How well do first-principles methods describe C2H12O4S (P21/c)?

Volume. Calculations give 8.46 Å³/atom with r2SCAN+rVV10. Experiment gives 9.34 Å³/atom (195 K, diffraction).